Relaxed structures from a DFT study of Ta on C's site in Si2CN4 (Aea2)

They can include metastable forms and reference structures, such as a clean host or a free molecule. Learned potentials proposed many of the starting structures, and made any amorphous part.

A periodic cell (C11N48Si24Ta, charge -2, atomic moments summing to 0.6 μB), relaxed in r2SCAN with forces of up to 0.22 eV/Å left:
84
Lattice="10.9346 0 0 5.4673 -6.963 -7.2743 5.4673 6.963 -7.2743" pbc="T T T"
C 16.397 0.001 -14.332
N 19.192 0.998 -12.506
N 13.753 -1.242 -11.864
C 13.619 -0.041 -11.936
N 13.489 1.159 -11.942
N 19.19 -1.272 -11.668
C 19.035 -0.034 -11.663
Si 14.203 4.304 -9.764
Si 7.693 -4.108 -9.717
Si 10.461 -2.813 -9.729
Si 15.885 -2.755 -9.745
Si 11.485 2.868 -9.746
Si 16.907 2.863 -9.688
Si 8.72 4.134 -9.746
Si 13.22 -4.27 -9.641
N 16.137 -1.092 -9.586
N 11.082 1.225 -9.558
C 10.975 0.022 -9.534
C 16.324 0.088 -9.471
N 10.874 -1.181 -9.449
N 16.474 1.274 -9.29
N 11.663 -3.809 -8.983
N 17.168 -3.589 -8.982
N 8.952 -3.175 -8.968
N 14.377 -3.11 -8.982
N 7.507 3.195 -8.964
N 12.978 3.28 -8.988
N 10.235 3.796 -8.975
N 15.723 3.899 -8.96
N 5.534 -5.628 -7.264
Si 11.51 -4.151 -7.316
Si 6.01 -4.075 -7.329
Si 8.79 -2.805 -7.295
Si 14.237 -2.776 -7.298
N 13.195 1.097 -7.348
Si 7.642 2.844 -7.288
Si 13.086 2.783 -7.344
Si 10.391 4.138 -7.291
C 13.536 -0.036 -7.156
Si 15.784 4.188 -7.225
Ta 14.898 -6.559 -7.087
C 8.241 0.023 -7.073
N 7.993 1.202 -7.052
N 11.093 -5.768 -7.019
N 8.491 -1.157 -7.041
N 10.759 5.771 -7.029
N 13.844 -1.18 -6.928
N 15.692 5.741 -6.681
N 13.02 -3.767 -6.569
N 7.549 -3.731 -6.556
N 10.305 -3.185 -6.552
N 15.766 -3.034 -6.548
N 6.16 3.227 -6.527
N 11.595 3.164 -6.546
N 14.344 3.506 -6.494
N 8.884 3.777 -6.536
Si 13.211 -4.301 -4.938
Si 7.706 -4.144 -4.896
Si 10.476 -2.892 -4.866
Si 4.941 -2.806 -4.864
Si 6.017 2.808 -4.861
Si 11.479 2.78 -4.866
Si 14.202 4.136 -4.878
Si 8.721 4.097 -4.845
N 5.598 1.181 -4.669
N 10.926 -1.272 -4.593
C 10.986 -0.065 -4.633
C 5.405 -0.005 -4.589
N 11.064 1.142 -4.635
N 5.169 -1.182 -4.463
N 11.681 -3.928 -4.134
N 6.199 -3.742 -4.143
N 3.45 -3.31 -4.117
N 8.959 -3.238 -4.128
N 7.562 3.054 -4.086
N 12.999 3.1 -4.13
N 4.803 3.775 -4.111
N 10.261 3.772 -4.13
N 8.285 -1.032 -2.587
N 2.867 -1.189 -2.284
C 2.709 0.011 -2.236
N 2.561 1.206 -2.149
C 8.577 -0.105 -1.72
N 8.247 1.207 -1.67

A periodic cell (C11N48Si24Ta, atomic moments summing to 0.6 μB), relaxed in r2SCAN with forces of up to 0.47 eV/Å left:
84
Lattice="10.9346 0 0 5.4673 -6.963 -7.2743 5.4673 6.963 -7.2743" pbc="T T T"
C 16.463 -0.069 -14.329
N 19.227 1 -12.379
C 19.168 -0.186 -11.986
C 13.629 -0.036 -11.977
N 13.444 1.155 -12.008
N 13.814 -1.229 -11.892
N 19.141 -1.348 -11.715
N 17.155 3.006 -11.406
Si 15.887 -2.749 -9.75
Si 11.489 2.853 -9.757
Si 14.208 4.217 -9.778
Si 13.224 -4.177 -9.675
Si 10.466 -2.827 -9.702
Si 16.919 2.85 -9.679
Si 8.732 4.126 -9.723
Si 7.685 -4.159 -9.646
N 16.173 -1.094 -9.626
N 11.152 1.197 -9.567
N 10.881 -1.202 -9.455
C 11.018 -0.002 -9.533
C 16.332 0.086 -9.482
N 16.48 1.27 -9.295
N 11.675 -3.845 -8.973
N 17.15 -3.596 -8.969
N 8.95 -3.177 -8.963
N 14.381 -3.092 -8.964
N 7.516 3.175 -8.966
N 12.973 3.287 -8.974
N 10.243 3.757 -8.968
N 15.719 3.894 -8.98
Si 11.537 -4.206 -7.305
Si 5.993 -3.909 -7.289
Si 8.816 -2.777 -7.29
Si 14.211 -2.731 -7.282
N 13.419 1.138 -7.299
Si 7.625 2.848 -7.284
Si 13.118 2.791 -7.329
Si 10.403 4.077 -7.286
Si 15.769 4.252 -7.263
Ta 14.79 -6.373 -7.164
N 5.373 -5.427 -7.086
C 13.495 -0.043 -7.132
N 11.256 -5.851 -7.019
N 8.604 -1.115 -7.037
C 8.241 0.04 -7.047
N 7.882 1.192 -7.01
N 10.782 5.711 -7.021
N 15.526 5.872 -6.95
N 13.525 -1.238 -6.934
N 13.101 -3.895 -6.58
N 10.322 -3.251 -6.554
N 7.544 -3.666 -6.548
N 15.768 -2.825 -6.541
N 11.615 3.106 -6.533
N 6.158 3.348 -6.525
N 14.345 3.592 -6.465
N 8.896 3.742 -6.537
Si 13.216 -4.252 -4.896
Si 7.69 -4.145 -4.907
Si 10.482 -2.931 -4.873
Si 11.451 2.712 -4.854
Si 6.021 2.845 -4.881
Si 8.746 4.109 -4.863
Si 4.952 -2.718 -4.834
Si 14.183 3.97 -4.815
N 5.61 1.214 -4.747
N 10.919 -1.322 -4.566
C 10.96 -0.116 -4.625
C 5.405 0.043 -4.561
N 11.001 1.093 -4.63
N 5.174 -1.121 -4.324
N 6.195 -3.713 -4.148
N 3.459 -3.282 -4.115
N 8.97 -3.282 -4.13
N 12.98 2.999 -4.079
N 7.556 3.099 -4.094
N 10.269 3.747 -4.124
N 4.796 3.77 -4.091
N 8.291 -1.089 -2.611
N 2.875 -1.203 -2.24
C 2.697 -0.013 -2.142
N 2.518 1.175 -1.993
C 8.466 -0.055 -1.933
N 8.304 1.227 -1.759

A periodic cell (C11N48Si24Ta, charge -1), relaxed in r2SCAN with forces of up to 0.22 eV/Å left:
84
Lattice="10.9346 0 0 5.4673 -6.963 -7.2743 5.4673 6.963 -7.2743" pbc="T T T"
C 16.368 0.023 -14.288
N 19.64 -0.995 -12.506
C 19.226 0.099 -12.07
N 13.836 -1.156 -11.828
C 13.695 0.044 -11.831
N 13.585 1.248 -11.755
N 18.869 1.19 -11.748
Si 13.146 -4.337 -9.708
Si 7.689 -4.068 -9.712
Si 15.846 -2.895 -9.673
Si 10.445 -2.808 -9.688
Si 16.948 2.732 -9.728
Si 11.445 2.873 -9.707
Si 8.696 4.185 -9.689
N 16.806 1.054 -9.577
Si 14.231 4.244 -9.624
C 16.449 -0.094 -9.499
C 10.947 0.034 -9.467
N 10.788 -1.164 -9.431
N 16.117 -1.247 -9.381
N 11.092 1.231 -9.45
N 7.504 3.178 -8.952
N 12.935 3.282 -8.957
N 15.66 3.51 -8.966
N 11.633 -3.81 -8.941
N 17.116 -3.796 -8.932
N 14.358 -3.323 -8.933
N 8.916 -3.143 -8.934
N 10.212 3.816 -8.943
Si 11.454 -4.132 -7.262
Si 8.713 -2.831 -7.251
Si 14.197 -2.849 -7.293
Si 7.72 2.766 -7.28
Si 13.118 2.802 -7.317
Si 15.98 3.945 -7.326
Si 10.382 4.166 -7.267
Si 5.934 -4.186 -7.232
C 13.534 -0.055 -7.168
N 13.387 1.141 -7.188
N 13.646 -1.254 -7.106
C 8.303 -0.015 -7.074
N 8.337 1.19 -7.137
N 5.644 5.48 -7.135
Ta 15.196 6.727 -7.127
N 8.286 -1.217 -6.967
N 10.77 5.788 -6.995
N 5.267 -5.669 -6.89
N 11.039 -5.743 -6.949
N 7.508 -3.825 -6.516
N 12.995 -3.838 -6.513
N 10.25 -3.137 -6.505
N 15.737 -3.009 -6.537
N 6.176 2.878 -6.532
N 11.627 3.217 -6.526
N 14.419 3.614 -6.542
N 8.869 3.811 -6.511
Si 14.288 4.175 -4.944
Si 7.671 -4.105 -4.819
Si 13.103 -4.086 -4.832
Si 4.927 -2.764 -4.85
Si 10.374 -2.74 -4.826
Si 6.006 2.774 -4.828
Si 11.502 2.902 -4.844
Si 8.7 4.162 -4.827
N 10.802 -1.116 -4.593
C 11.046 0.066 -4.595
N 11.329 1.241 -4.555
C 5.396 0.029 -4.456
N 5.284 -1.171 -4.434
N 5.468 1.231 -4.409
N 6.13 -3.761 -4.11
N 11.592 -3.749 -4.105
N 3.407 -3.165 -4.096
N 8.843 -3.036 -4.078
N 7.507 3.166 -4.089
N 12.983 3.439 -4.087
N 4.816 3.847 -4.11
N 10.228 3.779 -4.094
N 7.906 0.954 -2.451
N 2.655 1.258 -2.356
C 2.744 0.056 -2.287
N 2.853 -1.144 -2.196
N 8.776 -1.142 -1.637
C 8.559 0.2 -1.613

A periodic cell (C11N48Si24Ta, charge -1, atomic moments summing to 1.2 μB), relaxed in r2SCAN with forces of up to 0.22 eV/Å left:
84
Lattice="10.9346 0 0 5.4673 -6.963 -7.2743 5.4673 6.963 -7.2743" pbc="T T T"
C 16.35 0.037 -14.304
N 19.659 -1.039 -12.544
C 19.361 0.219 -12.449
N 13.82 -1.149 -11.832
C 13.697 0.052 -11.827
N 18.849 1.124 -11.739
N 13.599 1.257 -11.744
Si 13.124 -4.239 -9.698
Si 7.694 -4.064 -9.718
Si 15.856 -2.866 -9.672
Si 10.43 -2.788 -9.698
Si 16.972 2.738 -9.72
Si 11.451 2.881 -9.7
Si 8.701 4.179 -9.699
Si 14.262 4.204 -9.614
N 10.765 -1.145 -9.45
C 16.418 -0.069 -9.461
C 10.939 0.05 -9.471
N 16.766 1.081 -9.495
N 16.068 -1.22 -9.367
N 11.112 1.243 -9.432
N 11.632 -3.765 -8.932
N 17.132 -3.752 -8.936
N 14.371 -3.325 -8.927
N 8.92 -3.147 -8.927
N 7.519 3.18 -8.937
N 12.946 3.298 -8.943
N 15.699 3.55 -8.941
N 10.222 3.831 -8.942
Si 5.946 -4.187 -7.254
Si 11.453 -4.116 -7.253
Si 14.196 -2.867 -7.275
Si 7.736 2.754 -7.274
Si 13.112 2.784 -7.302
Si 15.973 3.903 -7.269
Si 10.386 4.176 -7.263
Si 8.714 -2.83 -7.246
C 13.518 -0.073 -7.177
N 13.33 1.116 -7.214
N 16.222 -5.692 -7.055
N 13.666 -1.267 -7.106
C 8.317 -0.017 -7.072
N 8.38 1.188 -7.129
Ta 15.153 6.728 -7.082
N 10.994 -5.727 -7.008
N 8.271 -1.219 -6.96
N 5.579 5.453 -7.03
N 10.772 5.799 -6.993
N 7.512 -3.831 -6.512
N 12.989 -3.845 -6.513
N 10.251 -3.125 -6.494
N 15.737 -3.047 -6.529
N 6.192 2.837 -6.517
N 11.625 3.221 -6.521
N 14.424 3.545 -6.518
N 8.872 3.816 -6.509
Si 14.281 4.207 -4.941
Si 13.125 -4.188 -4.829
Si 7.68 -4.1 -4.816
Si 4.918 -2.791 -4.845
Si 10.402 -2.747 -4.815
Si 6.008 2.761 -4.813
Si 11.504 2.91 -4.837
Si 8.71 4.176 -4.832
N 10.8 -1.116 -4.571
C 11.036 0.069 -4.585
N 5.279 -1.186 -4.457
N 11.292 1.25 -4.547
C 5.417 0.01 -4.446
N 5.537 1.206 -4.353
N 6.145 -3.76 -4.102
N 11.608 -3.762 -4.098
N 3.406 -3.188 -4.096
N 8.858 -3.034 -4.061
N 7.517 3.176 -4.087
N 12.987 3.418 -4.089
N 4.815 3.825 -4.108
N 10.231 3.798 -4.091
N 7.865 1.028 -2.392
C 2.736 0.053 -2.281
N 2.636 1.255 -2.339
N 2.853 -1.148 -2.201
C 8.433 0.136 -1.715
N 8.786 -1.118 -1.647

A periodic cell (C23N96Si48Ta, charge -1), relaxed in r2SCAN with forces of up to 0.13 eV/Å left:
168
Lattice="0 -13.9259 0 0 0 -14.5487 10.9346 -6.963 -7.2743" pbc="T T T"
N 10.207 -8.071 -21.237
N 10.262 -16.921 -21.067
N 8.275 -5.973 -19.662
Si 7.727 -18.209 -19.458
Si 10.393 -16.701 -19.377
Si 8.695 -9.942 -19.354
C 8.203 -7.153 -19.268
C 10.899 -13.9 -19.129
N 10.628 -15.07 -18.959
N 8.165 -8.312 -18.97
N 6.204 -4.015 -18.661
N 8.909 -17.269 -18.641
N 7.499 -10.939 -18.618
N 10.231 -10.197 -18.615
Si 8.72 -16.875 -16.973
Si 4.992 -9.87 -16.988
Si 6.003 -4.257 -16.951
Si 7.672 -11.248 -16.935
Si 10.401 -9.837 -16.949
N 8.284 -15.259 -16.765
N 5.481 -8.263 -16.783
C 10.921 -7.009 -16.776
C 8.168 -14.062 -16.715
N 10.722 -8.195 -16.673
C 5.525 -7.063 -16.731
N 8.046 -12.866 -16.607
N 5.586 -5.86 -16.625
N 7.526 -17.855 -16.209
N 10.24 -17.178 -16.221
N 6.159 -10.868 -16.202
N 8.893 -10.253 -16.215
N 3.474 -10.114 -16.235
N 4.825 -3.218 -16.221
N 0.151 -12.517 -14.612
Si 0.54 -10.925 -14.616
Si 3.32 -9.685 -14.572
Si 7.674 -18.167 -14.516
Si 4.991 -16.784 -14.534
Si 10.385 -16.789 -14.55
Si 5.995 -11.163 -14.512
Si 8.739 -9.875 -14.543
Si 2.188 -4.021 -14.547
N 3.084 -8.018 -14.393
C 2.799 -6.844 -14.385
N 5.449 -15.171 -14.316
N 10.713 -15.145 -14.322
C 5.504 -13.969 -14.281
N 8.347 -8.25 -14.309
C 8.198 -7.056 -14.293
N 2.528 -5.671 -14.333
N 5.565 -12.766 -14.186
N 8.046 -5.861 -14.231
N 6.171 -17.781 -13.758
N 8.881 -17.173 -13.793
N 7.531 -10.839 -13.786
N 2.05 -10.556 -13.814
N 10.264 -10.197 -13.802
N 4.811 -10.128 -13.805
N 0.69 -3.641 -13.792
N 3.462 -3.131 -13.784
Si 2.196 -11.059 -12.186
Si 8.702 -16.791 -12.115
Si 7.707 -11.143 -12.095
Si 4.953 -9.801 -12.122
Si 10.404 -9.754 -12.139
Si 6.024 -4.196 -12.065
Si 0.558 -4.106 -12.148
Si 3.311 -2.774 -12.106
C 2.742 -13.89 -11.952
N 2.514 -12.709 -12.015
N 10.754 -8.105 -11.997
N 0.23 -5.767 -11.967
C 10.903 -20.839 -11.913
N 8.188 -15.188 -11.911
C 8.138 -13.981 -11.886
N 2.985 -15.067 -11.823
N 8.073 -12.778 -11.809
N 5.285 -8.179 -11.839
C 5.447 -6.988 -11.832
N 5.567 -5.79 -11.777
N 10.251 -17.018 -11.394
N 6.174 -10.768 -11.386
N 0.706 -10.695 -11.386
N 3.438 -10.171 -11.375
N 8.918 -10.158 -11.375
N 2.067 -3.736 -11.367
N 4.826 -3.164 -11.355
N 7.57 -17.843 -11.332
N 8.243 -7.961 -9.823
Si 4.989 -16.746 -9.676
Si 10.381 -16.564 -9.733
Si 0.542 -11.137 -9.73
Si 6.023 -11.084 -9.706
Si 3.259 -9.806 -9.707
Si 8.707 -9.584 -9.734
Si 2.239 -4.139 -9.7
Si 7.762 -18.165 -9.618
N 10.584 -14.893 -9.577
N 0.174 -12.781 -9.552
C 10.849 -13.721 -9.483
N 5.681 -12.728 -9.459
C 2.742 -6.977 -9.49
N 2.618 -5.776 -9.48
N 5.357 -15.119 -9.378
C 5.52 -13.923 -9.448
N 2.862 -8.177 -9.442
N 6.191 -17.749 -8.952
N 8.889 -16.984 -8.96
N 2.042 -10.78 -8.953
N 7.505 -10.623 -8.957
N 4.767 -10.164 -8.954
C 8.641 -7.018 -9.032
N 10.22 -9.951 -8.915
N 8.288 -5.714 -8.938
N 0.722 -3.806 -8.935
N 3.46 -3.185 -8.929
Si 8.733 -16.681 -7.275
N 7.92 -12.781 -7.265
Si 2.195 -11.128 -7.272
Si 7.643 -11.124 -7.322
Si 4.936 -9.825 -7.279
Si 0.575 -4.176 -7.258
Si 6.039 -4.198 -7.296
Si 10.302 -9.64 -7.197
Ta 9.493 -6.431 -7.179
Si 3.314 -2.844 -7.246
C 8.08 -13.955 -7.097
C 0.009 -6.998 -7.054
C 2.779 -13.947 -7.01
N 2.562 -12.76 -7.014
N 5.341 -8.207 -7.003
C 5.503 -7.014 -7.038
N 0.238 -5.814 -7.009
N 5.679 -5.822 -6.99
N 3.001 -15.132 -6.947
N 8.21 -15.135 -6.877
N 7.566 -17.759 -6.552
N 0.684 -10.762 -6.523
N 6.131 -10.817 -6.529
N 3.415 -10.15 -6.534
N 2.078 -3.791 -6.493
N 4.828 -3.25 -6.511
N 8.861 -10.332 -6.449
Si 5.986 -11.235 -4.865
Si 3.297 -9.783 -4.858
Si 5.021 -16.867 -4.834
Si 0.521 -11.07 -4.833
Si 2.214 -4.123 -4.801
N 5.577 -12.868 -4.656
C 5.548 -14.074 -4.62
N 3.042 -8.129 -4.586
C 2.779 -6.949 -4.587
N 5.528 -15.279 -4.529
N 0.126 -12.683 -4.524
N 2.526 -5.77 -4.532
N 2.046 -10.693 -4.12
N 4.794 -10.242 -4.109
N 0.718 -3.68 -4.067
N 3.487 -3.193 -4.083
Si 2.192 -11.004 -2.432
Si 0.508 -3.955 -2.37
Si 3.329 -2.738 -2.422
N 3.104 -14.998 -2.224
C 2.781 -13.829 -2.225
N 2.49 -12.66 -2.199
N 0.16 -5.586 -2.068
N 0.753 -10.418 -1.711
N 2.051 -3.609 -1.66

A periodic cell (C23N96Si48Ta, charge -1), relaxed in r2SCAN with forces of up to 0.27 eV/Å left:
168
Lattice="0 -13.9259 0 0 0 -14.5487 10.9346 -6.963 -7.2743" pbc="T T T"
N 10.73 -19.647 -21.45
N 10.243 -16.996 -21.094
N 8.698 -7.982 -19.788
Si 8.829 -9.775 -19.521
Si 7.622 -18.05 -19.36
Si 10.371 -16.725 -19.419
C 8.264 -6.901 -19.334
N 10.664 -15.103 -19.061
C 10.892 -13.925 -18.988
N 7.888 -5.821 -18.994
N 7.519 -10.487 -18.652
N 10.284 -10.127 -18.679
N 6.13 -17.642 -18.624
N 8.868 -17.124 -18.639
Si 8.709 -16.669 -16.979
Si 7.699 -10.981 -17.001
Si 4.911 -9.753 -16.969
Si 10.435 -9.731 -17.003
N 8.096 -12.625 -16.87
Si 5.977 -4.087 -16.948
C 10.907 -20.815 -16.773
N 8.322 -15.028 -16.777
C 8.209 -13.826 -16.843
N 10.77 -8.086 -16.825
N 5.235 -8.106 -16.731
C 5.439 -6.916 -16.742
N 5.652 -5.73 -16.708
N 7.493 -17.626 -16.217
N 10.22 -17.015 -16.218
N 6.182 -10.673 -16.233
N 3.412 -10.162 -16.224
N 8.924 -10.059 -16.222
N 4.752 -3.141 -16.21
Si 6.034 -11.076 -14.56
Si 2.265 -4.263 -14.554
Si 7.661 -17.996 -14.544
Si 4.898 -16.716 -14.532
Si 10.379 -16.672 -14.533
Si 0.438 -11.198 -14.526
Si 3.221 -9.857 -14.539
Si 8.755 -9.71 -14.536
N 5.751 -12.73 -14.363
N 2.882 -5.836 -14.398
N 0.165 -1.564 -14.393
N 5.223 -15.08 -14.253
N 10.764 -15.049 -14.267
C 5.481 -13.905 -14.333
C 10.927 -13.855 -14.306
N 8.383 -8.083 -14.291
C 2.841 -7.04 -14.343
C 8.217 -6.889 -14.32
N 8.054 -5.696 -14.309
N 2.82 -8.242 -14.232
N 6.145 -17.658 -13.804
N 8.866 -17.028 -13.782
N 2.011 -10.842 -13.81
N 7.535 -10.682 -13.795
N 4.763 -10.18 -13.811
N 10.262 -10.075 -13.779
N 0.72 -4.166 -13.792
N 3.399 -3.198 -13.785
Si 8.689 -16.732 -12.084
Si 2.159 -11.144 -12.128
Si 7.701 -11.051 -12.109
Si 4.92 -9.798 -12.139
Si 10.422 -9.754 -12.085
Si 0.565 -4.231 -12.089
Si 5.99 -4.16 -12.142
Si 3.265 -2.828 -12.111
N 5.542 -5.781 -11.996
C 8.218 -13.889 -11.868
N 8.13 -12.681 -11.869
N 5.286 -8.174 -11.861
C 5.43 -6.977 -11.943
N 2.912 -15.134 -11.809
N 8.311 -15.093 -11.815
C 2.696 -13.948 -11.838
N 2.5 -12.759 -11.774
N 10.888 -8.155 -11.798
N 0.172 -5.785 -11.549
N 7.494 -17.752 -11.374
N 10.216 -17.108 -11.366
N 6.153 -10.756 -11.4
N 0.659 -10.711 -11.375
N 3.402 -10.172 -11.395
N 2.068 -3.811 -11.356
N 4.787 -3.193 -11.372
N 8.882 -10.036 -11.347
Si 7.663 -18.326 -9.721
Si 10.349 -16.851 -9.666
Si 4.989 -16.782 -9.697
Si 5.998 -11.117 -9.728
Si 0.492 -11.038 -9.697
Si 3.254 -9.78 -9.727
N 7.892 -6.072 -9.743
Si 2.225 -4.129 -9.676
Si 8.793 -9.747 -9.618
C 5.519 -13.959 -9.485
N 5.643 -12.758 -9.494
N 2.921 -8.136 -9.492
C 2.747 -6.944 -9.452
N 5.401 -15.159 -9.418
N 0.089 -12.656 -9.393
N 10.592 -15.208 -9.334
N 2.574 -5.753 -9.348
N 2.012 -10.696 -8.954
N 7.484 -10.714 -8.965
N 10.224 -10.497 -8.978
N 4.755 -10.18 -8.968
N 3.451 -3.155 -8.953
N 6.151 -17.816 -8.944
N 8.863 -17.309 -8.938
N 8.798 -8.163 -8.928
C 8.55 -6.818 -8.901
N 0.71 -3.712 -8.945
Si 8.701 -16.833 -7.299
Si 7.655 -11.184 -7.321
Si 2.173 -11.068 -7.283
Si 10.53 -10.064 -7.334
Si 4.934 -9.803 -7.3
Si 5.98 -4.184 -7.262
Si 0.54 -4.073 -7.269
Si 3.297 -2.776 -7.289
C 8.046 -14.041 -7.158
N 7.909 -12.843 -7.157
N 8.147 -15.241 -7.109
C 2.728 -13.887 -7.062
N 5.326 -8.177 -7.061
Ta 9.728 -7.254 -7.138
N 2.936 -15.073 -7.036
N 2.52 -12.7 -7.031
C 5.427 -6.977 -7.027
N 0.157 -5.698 -7.013
N 5.529 -5.78 -6.909
N 8.957 -10.363 -6.556
N 7.514 -17.825 -6.497
N 0.666 -10.69 -6.527
N 6.163 -10.749 -6.535
N 3.418 -10.134 -6.534
N 2.066 -3.727 -6.541
N 4.805 -3.139 -6.52
Si 0.509 -11.081 -4.854
Si 3.249 -9.769 -4.858
Si 2.227 -4.119 -4.877
Si 4.921 -16.672 -4.845
Si 6.034 -11.027 -4.847
C 2.774 -6.935 -4.665
N 2.684 -5.734 -4.662
N 5.261 -15.026 -4.606
C 0.049 -13.917 -4.597
C 5.539 -13.852 -4.591
N 0.174 -12.719 -4.629
N 2.879 -8.137 -4.618
N 5.831 -12.68 -4.518
N 2.026 -10.722 -4.103
N 4.766 -10.125 -4.102
N 0.696 -3.837 -4.133
N 3.41 -3.129 -4.101
Si 0.581 -4.313 -2.479
Si 2.182 -11.122 -2.428
Si 3.224 -2.821 -2.41
N 0.471 -5.992 -2.34
C 2.707 -13.942 -2.196
N 2.607 -12.741 -2.226
C 0.055 -7.117 -2.222
N 2.835 -15.137 -2.13
N 0.679 -10.8 -1.668
N 2.06 -3.86 -1.68

A periodic cell (C11N48Si24Ta, charge -3), relaxed in r2SCAN with forces of up to 0.21 eV/Å left:
84
Lattice="10.9346 0 0 5.4673 -6.963 -7.2743 5.4673 6.963 -7.2743" pbc="T T T"
Ta 12.255 -0.076 -14.318
C 16.404 -0.012 -14.323
C 13.398 0.023 -12.394
N 19.331 -1.195 -11.896
C 19.155 -0.001 -11.908
N 18.965 1.19 -11.851
N 13.827 -1.087 -11.805
N 13.565 1.205 -11.803
Si 7.663 -4.201 -9.671
Si 13.136 -4.157 -9.717
Si 10.4 -2.844 -9.72
Si 15.837 -2.789 -9.713
Si 11.427 2.817 -9.721
Si 16.942 2.809 -9.711
Si 14.188 4.108 -9.695
Si 8.699 4.288 -9.674
N 10.819 -1.217 -9.499
C 10.954 -0.018 -9.51
C 16.394 0.002 -9.466
N 16.733 1.156 -9.479
N 16.09 -1.156 -9.37
N 11.072 1.18 -9.443
N 17.09 -3.672 -8.966
N 8.888 -3.142 -8.967
N 7.486 3.229 -8.952
N 10.214 3.762 -8.951
N 11.62 -3.803 -8.949
N 14.34 -3.206 -8.946
N 12.931 3.19 -8.946
N 15.662 3.65 -8.944
Si 11.461 -4.155 -7.272
Si 5.959 -4.088 -7.287
Si 8.731 -2.806 -7.29
Si 14.175 -2.82 -7.282
Si 7.671 2.81 -7.293
Si 13.09 2.82 -7.277
Si 15.91 4.003 -7.255
Si 10.356 4.137 -7.287
N 13.656 -1.217 -7.073
C 8.351 0.038 -7.111
C 13.564 -0.016 -7.085
N 8.299 1.241 -7.14
N 11.092 -5.779 -7.004
N 5.552 -5.657 -7.029
N 8.445 -1.158 -7.026
N 13.451 1.183 -7.038
N 5.665 5.451 -6.963
N 10.806 5.754 -7.03
N 12.977 -3.808 -6.521
N 7.487 -3.679 -6.531
N 10.247 -3.18 -6.529
N 15.693 -3.046 -6.535
N 6.111 2.85 -6.538
N 11.578 3.174 -6.518
N 14.341 3.73 -6.528
N 8.833 3.839 -6.537
Si 7.661 -4.198 -4.871
Si 14.196 4.115 -4.859
Si 8.668 4.297 -4.851
Si 13.138 -4.135 -4.835
Si 4.912 -2.805 -4.846
Si 10.372 -2.816 -4.847
Si 6.015 2.748 -4.828
Si 11.431 2.855 -4.827
N 5.346 -1.197 -4.584
N 10.777 -1.183 -4.616
C 10.918 0.017 -4.614
N 11.045 1.216 -4.573
C 5.503 -0.013 -4.478
N 5.7 1.167 -4.32
N 6.127 -3.778 -4.109
N 11.605 -3.78 -4.112
N 3.395 -3.148 -4.091
N 8.852 -3.133 -4.109
N 7.515 3.194 -4.105
N 12.954 3.195 -4.097
N 4.778 3.744 -4.12
N 10.209 3.833 -4.116
N 3.049 -1.067 -2.201
C 8.229 -0.02 -2.174
N 2.631 1.204 -2.161
N 8.035 1.169 -2.2
N 8.414 -1.211 -2.103
C 2.43 -0.017 -1.692

A periodic cell (C11N48Si24Ta, charge -2, atomic moments summing to 0.6 μB), relaxed in r2SCAN with forces of up to 0.19 eV/Å left:
84
Lattice="10.9346 0 0 5.4673 -6.963 -7.2743 5.4673 6.963 -7.2743" pbc="T T T"
Ta 20.627 -0.159 -14.34
C 16.35 0.033 -14.306
N 19.613 -1.061 -12.524
C 19.34 0.204 -12.445
N 13.827 -1.149 -11.824
C 13.689 0.051 -11.836
N 13.584 1.257 -11.767
N 18.823 1.111 -11.726
Si 13.143 -4.331 -9.704
Si 7.692 -4.065 -9.713
Si 15.845 -2.877 -9.67
Si 10.441 -2.804 -9.705
Si 16.948 2.743 -9.718
Si 11.453 2.878 -9.706
Si 8.695 4.17 -9.703
Si 14.24 4.261 -9.602
N 10.769 -1.155 -9.45
C 16.409 -0.071 -9.462
C 10.933 0.042 -9.488
N 16.748 1.081 -9.49
N 11.096 1.237 -9.463
N 16.07 -1.226 -9.374
N 15.68 3.552 -8.952
N 11.635 -3.785 -8.941
N 17.129 -3.753 -8.932
N 14.364 -3.329 -8.933
N 8.924 -3.148 -8.931
N 7.507 3.18 -8.944
N 12.944 3.273 -8.949
N 10.215 3.82 -8.943
Si 11.461 -4.127 -7.265
Si 14.192 -2.876 -7.286
Si 7.72 2.77 -7.276
Si 13.107 2.779 -7.308
Si 15.957 3.926 -7.284
Si 10.382 4.173 -7.265
Si 5.957 -4.171 -7.239
Si 8.732 -2.817 -7.25
C 13.494 -0.085 -7.182
N 13.296 1.102 -7.215
N 13.644 -1.279 -7.115
C 8.338 0.004 -7.087
N 8.384 1.209 -7.142
N 10.985 -5.731 -6.998
N 8.312 -1.198 -6.984
N 5.554 5.45 -6.997
N 10.763 5.796 -6.997
N 5.37 -5.671 -6.945
N 12.992 -3.854 -6.513
N 7.52 -3.787 -6.509
N 10.264 -3.124 -6.5
N 15.735 -3.021 -6.534
N 6.18 2.84 -6.531
N 11.617 3.215 -6.522
N 14.417 3.52 -6.518
N 8.866 3.824 -6.511
Si 14.275 4.2 -4.953
Si 13.12 -4.204 -4.83
Si 7.681 -4.086 -4.817
Si 4.91 -2.784 -4.847
Si 10.398 -2.756 -4.814
Si 6.004 2.764 -4.826
Si 11.498 2.905 -4.837
Si 8.695 4.167 -4.827
N 10.818 -1.125 -4.582
C 11.035 0.062 -4.588
N 11.286 1.244 -4.552
C 5.39 0.016 -4.457
N 5.257 -1.181 -4.446
N 5.483 1.215 -4.396
N 11.604 -3.771 -4.099
N 6.142 -3.749 -4.106
N 3.401 -3.195 -4.099
N 8.859 -3.034 -4.063
N 7.509 3.164 -4.089
N 12.986 3.398 -4.089
N 4.81 3.825 -4.113
N 10.226 3.793 -4.092
N 7.892 0.964 -2.44
C 2.734 0.048 -2.279
N 2.629 1.25 -2.328
N 2.856 -1.153 -2.209
N 8.757 -1.127 -1.62
C 8.506 0.205 -1.57
